Simulation summary

| formula | space group | system | measured | theory | remark | result |
|---|---|---|---|---|---|---|
| Cl2 Nb1 S2 | C2/m | - | - | HSE06 | it relaxed far from the starting structure | calculated minimum vertical gap between the valence and conduction bands 2.67 eV |
| Ba1 Eu2 O5 Zn1 | Pnma | - | - | r2SCANh | - | calculated energy gap 1.98 eV |
| Te1 Tl2 | C2/c | - | formation enthalpy -92 kJ/mol, or -0.318 eV/atom (298 K) | vdW-DF2 | it relaxed far from the starting structure | formation energy -0.36 eV per atom |
| rhombohedral B<sub>4</sub>C | - | - | Debye temperature 1300 K (rhombohedral) | PBE0 | - | θ<sub>D</sub> 1474 K |
| Cr2N | P-31m | - | formation enthalpy -26.3 kcal/mol (298 K) | SCAN | - | formation energy -0.42 eV per atom |
| Co1 Ho1 O3 | Pnma | - | volume 10.27 Å³/atom (diffraction) | r2SCAN | - | mean atomic volume 10.1 Å^3/atom |
| Bi2 Cl3 Cs3 I6 | P-3m1 | on the r2SCAN+rVV10 structure | optical gap 2.07 eV | r2SCAN+rVV10 with independent particles and HSE06's gap, where absorption reaches 1 per μm | - | calculated E<sub>g</sub>^opt 2.81 eV |
| half-Heusler ErPdSb | - | - | a = 6.472 Å (single crystal, single-crystal X-ray diffraction) | rVV10 | - | lattice parameter along the a axis 6.615 Å |
| Cs1 Er1 Se3 Zn1 | Cmcm | - | a = 4.117, b = 15.816, c = 10.857 Å (153 K, diffraction, on the paper's own axes) | r2SCAN+D4 | - | lattice parameter along the a axis 4.106 Å; lattice constant b 15.943 Å; c 10.832 Å |
| half-Heusler HfCoSb | F-43m | - | - | rVV10 | - | compression modulus 137 GPa |
| chalcopyrite ZnGeP2 | I-42d | - | bulk modulus 79 GPa (energy-dispersive x-ray diffraction in a diamond anvil cell) | rev-vdW-DF2 | - | compression modulus 77 GPa |
| C | Fd-3m | - | smallest direct gap 7.3 eV (diamond, 298 K) | optB88-vdW | - | calculated minimum vertical gap between the valence and conduction bands 5.67 eV |
| K2S | Fm-3m | - | - | revPBE+D3 | - | calculated minimum vertical gap between the valence and conduction bands 2.87 eV |
| D019 YAl<sub>3</sub> | P6<sub>3</sub>/mmc | - | formation enthalpy -185.6 kJ/mol, or -0.4809 eV/atom (Calvet calorimetry) | PBEsol | - | formation energy -0.45 eV per atom |
| α-TiPt | - | - | TiPt (Pm-3m): volume 16.26 Å³/atom (diffraction) | PBE | - | mean atomic volume 15.7 Å^3/atom |
| cubic CdS | F-43m | - | volume 24.81 Å³/atom (diffraction) | r2SCAN0 | - | mean atomic volume 25.1 Å^3/atom |